DFT results

With GGA-PBEsol, we obtain for monoclinic Sn2TiSi3O12 [P2] (+2% (100) biaxial strain) a lattice constant a of 5.700 Å, a lattice constant b of 5.210 Å, a lattice constant c of 9.460 Å, a density of 3.321 g/cm³, a mean distance to the nearest neighbour of 1.692 Å and a shortest distance from Ti to its first shell of neighbours of 1.798 Å.
With LDA, we obtain for hexagonal zirconium nitride [P63/mmc] (+1.5% (0001) biaxial strain) (remark: without LO-TO splitting) a top optical phonon of 657 cm⁻¹.
Calculations on cubic potassium hexabromoselenate [Fm-3m] (+0.75% (001) biaxial strain) with SevenNet-l3i5 (machine-learned potential) yield an energy relative to the unstrained cell of 0.149 meV/atom and a mean in-plane stress, positive in tension of 0.092 GPa.
With PET-OMAD-S (machine-learned potential), we obtain for monoclinic indium gold sulfide InAuS3 [Cc] (-0.75% (001) biaxial strain) an energy relative to the unstrained cell of 0.401 meV/atom and a mean in-plane stress, positive in tension of -0.357 GPa.
With GGA-PBEsol, we obtain for cubic Zr-Cu-Zn compound Zr3Cu2Zn [Fd-3m] (at p = 3 GPa) a volume of 16.5 Å³ per atom.
Calculations on trigonal AlBN2 [P3m1] (-3% (0001) biaxial strain, out-of-plane dimension fixed) with GGA-PBEsol yield an energy relative to the unstrained cell of 31.11 meV/atom and a mean in-plane stress, positive in tension of -21.35 GPa.
With GW (G0W0 from PBE), we obtain for tetragonal magnesium zinc oxide MgZnO2 [P4/mmm] (-2.25% (100) biaxial strain) a calculated smallest direct gap of 4.342 eV. Measurements on MgZnO2 (alloy, P63mc) find a band gap of 4.5 eV (film).
With PET-OMAD-S (machine-learned potential), we obtain for monoclinic Ge13Si3 [Cm] a volume of 22.2 Å³ per atom.
With MACE-MPA-0 (machine-learned potential), we obtain for Hf2MnNi [P4/mmm] a bulk modulus of 133 GPa.
Calculations on monoclinic Pt-Ag-Cu compound PtAgCu3 [Cm] with PET-OMat-S (machine-learned potential) yield a volume of 13.8 Å³ per atom.
Calculations on trigonal TiWSSe3 [P3m1] with GFN1-xTB (tight binding) yield an elastic constant C33 of 84.85 GPa and an elastic constant C44 of 1.06 GPa.
Calculations on rhombohedral In5P3As2 [R3m] (at p = 3 GPa) with PET-MAD-S 1.6 (machine-learned potential) yield a volume of 25.6 Å³ per atom.
Calculations on B20 RuGe (-0.75% (001) biaxial strain) with MACE-MPA-0+D3(BJ) (machine-learned potential) yield an energy relative to the unstrained cell of 1.434 meV/atom and a mean in-plane stress, positive in tension of -2.186 GPa.
With PET-OMAD-S (machine-learned potential), we obtain for tetragonal potassium gold aluminum iodide K2AuAlI6 [P4/mmm] a volume of 36.6 Å³ per atom.
Calculations on rhombohedral strontium calcium sulfide SrCa4S5 [R-3m] (in the SrCd4S5 lattice) with GGA-PBEsol yield a calculated band gap of 1.79 eV.
Calculations on monoclinic cadmium zinc selenide Cd3ZnSe4 [Pc] with GGA-PBEsol yield a mean electron mass of 0.06 electron masses.
Calculations on Y6ScInN8 [C2/m] with GGA-PBEsol (remark: doubtful: it includes the strain energy of another functional's geometry) yield an energy of formation of -1.62 eV per atom.
Calculations on monoclinic gallium aluminum tin oxide Ga2Al2SnO8 [C2/m] (+2% (100) biaxial strain) with LDA yield a calculated smallest direct gap of 2.567 eV.
With revPBE, we obtain for trigonal Co-Cu-Ga compound Co3Cu4Ga [P3m1] a net moment of 0.59 μB per atom.
Calculations on orthorhombic barium yttrium manganese oxide BaY2MnO5 [Immm] (uniaxially strained by -1.6% along [100]) with GGA-PBEsol yield a net moment of 0.45 μB per atom.
Calculations on hexagonal ScBN2 [P-6m2] (in the AlBN2 lattice) with rev-vdW-DF2 yield a mean distance to the nearest neighbour of 1.659 Å and a mean distance from the Sc site to its 3 nearest neighbours of 1.659 Å.
Calculations on SiGe [P3m1] (+0.75% uniaxial strain along [0001]) with Tersoff (force field) yield a lowest optical phonon at the zone centre (negative if imaginary) of 56.25 cm⁻¹.
With PET-OMat-S+D3(BJ) (machine-learned potential), we obtain for trirutile-type lithium hexafluorotitanate (in the Li2MnF6 lattice) a shear modulus (Hill average) of 33.35 GPa, a Young's modulus (Hill average) of 85.59 GPa, an elastic constant C11 of 97.84 GPa, an elastic constant C12 of 64.25 GPa, an elastic constant C13 of 38.28 GPa and an elastic constant C33 of 115.0 GPa.
With HSE06@PBE, we obtain for monoclinic silica [C2/c] a calculated smallest direct gap of 7.496 eV. Experimentally, SiO2 (P42/mnm) has an optical gap of 8.75 eV (single crystal, 290 K, optical absorption threshold).